tetragonal Ba1 O6 Pb1 Zr2 in P4/mmm, No. 123 by PBEsol -> volume 14.4 Å³/atom
trigonal Ge1 Mg4 O8 Si1 in P3m1, No. 156 by PET-OMat-S (machine-learned potential) -> volume 11.1 Å³/atom
rhombohedral Ge7 Sn3 in R3m, No. 160, (0001) in-plane biaxial strain of +1.5% by PET-OMat-S (machine-learned potential) -> volume 28.3 Å³/atom
Ni2GeSi in Pmm2, +2.4% uniaxial strain along [100] by PET-OMat-S (machine-learned potential) -> volume 12.4 Å³/atom
rhombohedral I1 N1 Pt3 Sn2 in R3m, No. 160 by PBEsol -> volume 20.5 Å³/atom
trigonal Se1 Te1 Zn2 in P3m1, No. 156, uniaxial [0001] strain of +1% by SevenNet-l3i5 (machine-learned potential) -> volume 26.8 Å³/atom
HfSiC2 in R3m by PET-MAD-S 1.6 (machine-learned potential) -> volume 13.1 Å³/atom
wurtzite cadmium telluride by CHGNet 0.3.0 (machine-learned potential) -> volume 36.6 Å³/atom; vs observed: CdTe (F-43m): volume = 34.01 Å³/atom (diffraction)
Li2BiNbO6 in Amm2, +1.5% uniaxial strain along [010] by PBE -> volume 15.5 Å³/atom
orthorhombic Al1 Mo1 in Cmmm, No. 65 by r2SCAN -> volume 15.1 Å³/atom
monoclinic Ag1 Al5 in P2/m, No. 10 by MACE-MPA-0 (machine-learned potential) -> volume 16.6 Å³/atom
orthorhombic Al1 B2 N3 in Cmc21, No. 36, at 12 GPa by optB88-vdW -> volume 7.0 Å³/atom
CdZn6Se3Te4 in R3m by r2SCAN -> volume 26.9 Å³/atom
hcp Mg in P63/mmc by PBEsol -> volume 22.5 Å³/atom; vs observed: volume = 23.79 Å³/atom (diffraction)
monoclinic Hf1 O8 Ti3 in C2/m, No. 12, uniaxial [001] strain of +1.6% by GFN1-xTB (tight binding) -> volume 9.7 Å³/atom
monoclinic Ge1 Mg4 O8 Zr1 in C2/m, No. 12 by PBEsol -> volume 11.1 Å³/atom
orthorhombic As1 Ca1 Cl1 Mg1 in Pmm2, No. 25 by PBE -> volume 24.8 Å³/atom
Ni in Fd-3m by r2SCAN (remark: doubtful) -> volume 11.2 Å³/atom; vs observed: Ni (Fm-3m): volume = 10.94 Å³/atom (diffraction)
cubic C3 Mo1 Na1 in Pm-3m, No. 221 by LDA -> volume 13.4 Å³/atom
tetragonal Bi1 Cs1 O6 Zr2 in P4/mmm, No. 123 by PBEsol -> volume 14.3 Å³/atom
TaMnRuAl in F-43m, -1.5% biaxial strain in the (001) plane by PET-OMat-S (machine-learned potential) -> volume 14.0 Å³/atom
cubic SnTiO3 by PBE+U -> volume 12.5 Å³/atom
trigonal Al1 In2 P3 in P-3m1, No. 164, P-3m1-ordered, unlike-pair fraction 33% by PBE -> volume 19.6 Å³/atom
LiF2H in R-3m by PBE+D3(BJ) -> volume 8.5 Å³/atom
orthorhombic Co2 Ni1 Rh1 in Pmm2, No. 25, uniaxial [010] strain of -1.2% by PBE -> volume 11.8 Å³/atom
trigonal Al3 P1 Sb2 in P3m1, No. 156 by SevenNet-0 (machine-learned potential) -> volume 26.7 Å³/atom
rhombohedral Al3 Ga1 O6 in R3, No. 146, uniaxial [11-20] strain of +2% by PBEsol -> volume 8.9 Å³/atom
tetragonal Pb2ZrTiO6 (PZT 50/50) in P4mm, No. 99 by vdW-DF-cx -> volume 13.6 Å³/atom
orthorhombic Ba1 O2 Pb1 in Pma2, No. 28 by rev-vdW-DF2 -> volume 20.0 Å³/atom
orthorhombic N2 Nb1 Ta1 in Pmma, No. 51, uniaxial [010] strain of -1% by PET-OMat-S (machine-learned potential) -> volume 10.8 Å³/atom
tetragonal Ce1 Ga2 Pd2 in P4/nmm, No. 129 by PBEsol -> volume 18.4 Å³/atom
tetragonal O6 Pb2 Sn1 Ti1 in P4/mmm, No. 123 by r2SCAN -> volume 12.9 Å³/atom